First-principles data

CsNiI3 (P63/mmc) / r²SCAN+rVV10 / mean atomic volume: 37 Å³/atom [expt.: volume 36.41 Å³/atom (100 K, diffraction)]
delta-NbN / r2SCAN / magnetic moment: 0.0 Bohr magnetons per atom